First-principles data

- Sn3InNb10Ti2 in Pmmm, no. 47: DFT (r2SCAN) DOS at E_F with SOC 1.31 per eV per atom
- Zn2Pt3Hf2 in C2/m, no. 12: DFT (r2SCAN) bare intraband plasma frequency ħω_p 3.37 eV, minimum Drude plasma frequency over polarization directions 3.10 eV, energy of the lowest plasmon mode 12.42 eV, solar absorptance α_s (opaque) 45 %, VLT (10 nm film) 28 %, spectral extent of optical hyperbolicity 0.00 eV
- SrN2 (strontium diazenide) in C2/c, no. 15: DFT (r2SCAN) magnetic moment 0.00 μB/atom
- Al7Cu2Sr3 in R-3m, no. 166: DFT (r2SCAN) imaginary dielectric function ε_2 (interband only) at 3 eV 12, imaginary dielectric function ε_2 (interband only) at 5 eV 4.9
- Cu3Ag in Pmma: DFT (r2SCAN) product of resistivity and electron mean free path along the least favourable axis 8.29 ×10⁻¹⁶ Ω m²
- CsCl-type MgY: DFT (r2SCAN) E_form -0.11 eV/atom; vs expt.: formation enthalpy = -25.3 kJ/mol (by calorimetry)
- Pd6TiSb in P4/mmm, no. 123: DFT (r2SCAN) absolute value of the nuclear quadrupole coupling constant of antimony 29.9 MHz, position of the highest-frequency peak in the antimony NQR spectrum 8.97 MHz
- SrCaNi2As2 in P-3m1: DFT (r2SCAN) logarithmic volume derivative of the magnetic moment -1.13, inverse volume compressibility 74.7 GPa
- Pt7ScY2P3 in I-4m2, no. 119: DFT (r2SCAN) shear modulus μ 55.1 GPa, Young's modulus E 150 GPa, negative ratio of transverse to axial strain 0.36, density 12.6 g/cm³, inverse volume compressibility 178 GPa, elastic anisotropy (universal index) 0.14
- GaZn2CaSi in I-4m2, no. 119: DFT (r2SCAN) spectral extent of optical hyperbolicity 0.41 eV, average interband ε₂ between 800 and 2500 nm 17
- NaCs2AsS4 in C2/m, no. 12: r2SCAN+rVV10 absolute value of the nuclear quadrupole coupling constant of arsenic 18.8 MHz, position of the highest-frequency peak in the arsenic NQR spectrum 9.53 MHz
- MgLiCsPo2 in I-4m2, no. 119: r2SCAN shifted to the HSE06 gap + spin-orbit coupling refractive index extrapolated to infinite wavelength 2.44, electronic part of the relative permittivity (ε_el) 5.94, real refractive index (589 nm) 2.73, birefringence in the long-wavelength limit 0.013, birefringence value (Δn) at λ = 589 nm 0.042, photon energy at which the direct absorption coefficient reaches 1 μm⁻¹ 1.69 eV
- MgCa2SbO6 in P2_1/c, no. 14: DFT (r2SCAN) density of states at the Fermi level 0.45 per eV per atom
- Sc2ZrCu4Si4 in Immm: DFT (r2SCAN) ω_p 2.98 eV, RMS Fermi velocity 4.06 ×10⁵ m/s, λ × ρ_0 25.9 ×10⁻¹⁶ Ω m², smallest principal plasma frequency 2.82 eV, maximum plasma frequency 3.18 eV, ρλ product along the best axis 24.4 ×10⁻¹⁶ Ω m²
- Mg5La6Ca in Cmmm, no. 65: DFT (r2SCAN) ω_p 2.18 eV, RMS Fermi velocity 2.37 ×10⁵ m/s, λ × ρ_0 26.1 ×10⁻¹⁶ Ω m², smallest principal plasma frequency 1.81 eV, maximum plasma frequency 2.43 eV, ρλ product along the best axis 22.6 ×10⁻¹⁶ Ω m²
- V3HfO9 in Cc, no. 9: r2SCAN+U shifted to the HSE06 gap principal refractive index at 589 nm (3° from a) 2.21, n (E ∥ b, λ = 589 nm) 2.51, 589 nm index of refraction with vibration direction nearly normal to (001) 2.74
- Ag2Gd in I4/mmm, no. 139: DFT (r2SCAN) mean atomic volume 21.8 Å3/atom; vs expt.: volume = 21.84 Å³/atom (diffraction)
- Ca2NCl (calcium nitride chloride) in R-3m, no. 166: DFT (r2SCAN) pressure coefficient of the band gap dE_g/dP -32.1 meV/GPa, computed slope of E_g versus the natural logarithm of volume 2.08 eV, computed derivative of the smallest direct gap with respect to ln V 2.08 eV, inverse volume compressibility 64.6 GPa
- SnLi2Se3 in Cc, no. 9: r2SCAN+rVV10 shifted to the HSE06 gap principal refractive index at 589 nm (6° from a) 2.52, n (E ∥ b, λ = 589 nm) 2.56, 589 nm index of refraction with vibration direction nearly normal to (001) 2.59
- Ga6HfSc in P4/mmm, no. 123: DFT (r2SCAN) imaginary dielectric function ε_2 (interband only) at 3 eV 17, imaginary dielectric function ε_2 (interband only) at 5 eV 12
- NpAg2LiS4 in P2/m, no. 10: DFT (r2SCAN) E_form -0.98 eV/atom
- CsPOS2 in Immm: r2SCAN+rVV10 avg. Bader vol. (Cs) 37.9 Å3, avg. Bader vol. (P) 7.0 Å3, avg. Bader vol. (O) 17.1 Å3, avg. Bader vol. (S) 36.2 Å3
- CsAuF4 in Immm: DFT (r2SCAN) m_h* along b 1.8 m0, m_h* along a 2.1 m0
- Ni2La2Ge in C2/c, no. 15: DFT (r2SCAN) reflectance at a wavelength of 450 nm 55 %, reflectance at a wavelength of 550 nm 52 %, reflectance at a wavelength of 633 nm 53 %, reflectance at a wavelength of 650 nm 53 %
- Al3Pt2Ca in C2/m, no. 12: DFT (r2SCAN) ⟨q_Bader⟩(Ca) 1.43 e, ⟨q_Bader⟩(Pt) -3.33 e, ⟨q_Bader⟩(Al) 1.74 e
- Y5AlBi2 in Pbam: r2SCAN+rVV10 net spin magnetic moment including spin–orbit interaction 2.49 μB per formula unit
- Sc6P5Se in C2/m, no. 12: DFT (r2SCAN) ⟨q_Bader⟩(Sc) 1.71 e, ⟨q_Bader⟩(P) -1.77 e, ⟨q_Bader⟩(Se) -1.37 e
- SnRh15Ti4 in P4/mmm, no. 123: DFT (r2SCAN) product of resistivity and electron mean free path along the least favourable axis 16.3 ×10⁻¹⁶ Ω m²
- NpCu2Sr2S5 in C2/m, no. 12: DFT (r2SCAN) avg. Bader vol. (Sr) 18.7 Å3, avg. Bader vol. (Cu) 13.2 Å3, avg. Bader vol. (Np) 18.7 Å3, avg. Bader vol. (S) 26.9 Å3
- Zr3Sc2YN6 in C2/m, no. 12: DFT (r2SCAN) ⟨q_Bader⟩(Y) 1.83 e, ⟨q_Bader⟩(Sc) 1.79 e, ⟨q_Bader⟩(Zr) 2.09 e, ⟨q_Bader⟩(N) -1.95 e
- ZnCoGe in P4_2/mmc, no. 131: DFT (r2SCAN) Co 3d partial density of states at the Fermi level per eV per Co atom 0.93, Zn 3d partial density of states at the Fermi level per eV per Zn atom 0.016, Ge 4s partial density of states at the Fermi level per eV per Ge atom 0.049, Ge 4p partial density of states at the Fermi level per eV per Ge atom 0.48
- RbYSe2O8 in P-3m1, no. 164: r2SCAN shifted to the HSE06 gap photon energy at which the direct absorption coefficient reaches 1 μm⁻¹ 6.67 eV, computed onset energy in excess of the band gap E_g 0.59 eV, photon energy at which the direct absorption coefficient reaches 10 μm⁻¹ 7.17 eV, direct contribution to the absorption coefficient at 589 nm 0.00 per μm, ideal solar cell efficiency for a 0.5 μm thick absorber with direct absorption only 0.0 %